Calculated properties

We ran TPSS on FeMn2CGa (P4/mmm) and found that its net magnetic moment μ is 0.91 μB/atom.
When FeCoPt2 (Cmmm) ([001]–[010] shear strain: +3%) is calculated with r2SCAN, the net magnetic moment μ is 1.51 μB/atom.
When SrMnSbF (P4/nmm) (uniaxially strained by -1.5% along [001]) is calculated with PBEsol, the net magnetic moment μ is 0.00 μB/atom.
We ran PBE+U on Rb2V2Sb2O7 (P-3m1) and found that its net magnetic moment μ is 0.00 μB/atom.
When OsFeNi6 (C2/m) is calculated with PBE, the net magnetic moment μ is 0.57 μB/atom.
We ran PBEsol on Pt2Pd2GeNi (Pmmm) (keeping the Pt2Pd2GeSi lattice) and found that its net magnetic moment μ is 0.24 μB/atom.
We ran PBE+U on spherocobaltite (cobaltous carbonate) (uniaxial strain ∥ [0001]: +3%, transverse dimensions constant) and found that its net magnetic moment μ is 0.00 μB/atom.
We ran LDA on nickel dichloride (NiCl2) (Fm-3m) (external pressure of 3 GPa) and found that its net magnetic moment μ is 0.67 μB/atom.
We ran r2SCAN on alpha-bismuth iron oxide (uniaxially strained by +2% along [0001]) (remark: not the ground state) and found that its net magnetic moment μ is 1.00 μB/atom. When BiFeO3 (perovskite) is measured, the saturation moment per atom is 0.01 μB (in a saturating field, 5 K, weak ferromagnetism of canted antiferromagnet, epitaxial film, SQUID magnetometry).
When Fe6PtAu (P4/mmm) is calculated with PBE, the net magnetic moment μ is 2.06 μB/atom.
When V2OsP2 (Pnnm) is calculated with PBE, the net magnetic moment μ is 0.00 μB/atom.
When KCr3As5O19 (Cm) is calculated with PBE+U, the net magnetic moment μ is 0.21 μB/atom.
When MgCoO2 (Pmn2_1) (biaxially strained by +1% in the (010) plane) is calculated with PBE+U, the net magnetic moment μ is 0.75 μB/atom.
We ran PBE on LaFe8Si5 (I4/mcm) and found that its net magnetic moment μ is 0.77 μB/atom.
When ilmenite-type SnMnO3 (external pressure of 5 GPa) is calculated with r2SCAN+rVV10, the net magnetic moment μ is 0.00 μB/atom.
We ran PBE on FeNiO2 (P3m1) (remark: doubtful) and found that its net magnetic moment μ is 1.33 μB/atom.
We ran PBE on lithium ferrophosphate (LiFePO4) (Pnma) (+1.6% biaxial strain in (100), no Poisson relaxation) (remark: not the ground state) and found that its net magnetic moment μ is 0.57 μB/atom. Measurements on unstrained LiFePO4 (orthorhombic olivine, Pnma) find a saturation moment per atom of 0.6286 μB (single crystal, in a saturating field, 5 K, pulsed-field magnetization).
When MnTe (P63/mmc) (+1.2% biaxial strain in the (0001) plane) is calculated with PBEsol, the net magnetic moment μ is 0.00 μB/atom.
When calcite-type manganous carbonate ([0001]–[11-20] shear strain: +4.5%) is calculated with PBE (remark: not the ground state), the net magnetic moment μ is 1.00 μB/atom.
When MnNiP (P-62m) (+2.4% biaxial strain in (10-10), no Poisson relaxation) is calculated with PBEsol, the net magnetic moment μ is 0.78 μB/atom.
We ran r2SCAN on CuVP2O8 (P21/m) and found that its net magnetic moment μ is 0.00 μB/atom.
When L10 CoPt (P4/mmm) is calculated with r2SCAN, the net magnetic moment μ is 1.21 μB/atom. When CoPt (P4/mmm) is measured, the net moment is 1.2 μB/atom.
We ran PBE on CdMnTe2 (Cm) (-0.75% biaxial strain in the (001) plane) and found that its net magnetic moment μ is 0.00 μB/atom.
When iron(III) oxyfluoride (FeOF) (Pmn2_1) (biaxially strained by -3.6% in the (001) plane) is calculated with PBEsol+U, the net magnetic moment μ is 0.00 μB/atom.
When Sr2RuTaO6 (P4/mmm) is calculated with SCAN, the net magnetic moment μ is 0.11 μB/atom.
We ran r2SCAN on CoCu (P-6m2) (-2.4% biaxial strain in the (11-20) plane) and found that its net magnetic moment μ is 0.88 μB/atom.
We ran PBEsol on Fe2Co3Ni3 (P4mm) (uniaxially strained by -0.5% along [001]) and found that its net magnetic moment μ is 1.49 μB/atom.
When CrN (I4/mmm) (+2.4% biaxial strain in the (100) plane, other dimensions held) is calculated with PBEsol, the net magnetic moment μ is 0.00 μB/atom.
We ran r2SCAN on In6CrSn2O9 (Fm-3m) and found that its net magnetic moment μ is 0.22 μB/atom.
We ran HSEsol on Cr2F5 (C2/c) (-2.25% uniaxial strain along [010]) and found that its net magnetic moment μ is 1.00 μB/atom.
We ran PBE on IrCo7 (P-6m2) (+3% biaxial strain in (0001), no Poisson relaxation) and found that its net magnetic moment μ is 1.47 μB/atom.
When K2OsI5Br (I4mm) is calculated with PBEsol, the net magnetic moment μ is 0.22 μB/atom.